Calculated properties

According to GGA-PBEsol, a (110)-oriented chalcopyrite AgInSe₂ surface (13.1 Å thick film) has an electron affinity χ of 4.6 eV. According to GGA-PBEsol, rock-salt ZnO (space group Fm-3m) has a V/N of 10 Å3/atom. Measurements on ZnO (P63mc) find a volume of 11.80 Å³/atom (diffraction). At the PET-MAD-S 1.6+D3(BJ) (machine-learned potential) level, ordered Ga₂Se₁.₅S₁.₅ (space group P1) shows a modulus of rigidity (Hill average) of 26.50 GPa, a Young's modulus (Voigt–Reuss–Hill average) of 65.53 GPa, a maximum zone-centre vibrational frequency of the computational cell of 333.7 cm-1 and a formation energy referenced to the Cc phases of Ga₂Se₃ and Ga₂S₃ of 11.16 meV per atom. According to HSE06@PBE, K₃SbSe₄ (space group R3c) has a theoretical ε(lowest unoccupied) − ε(highest occupied) of 2.316 eV.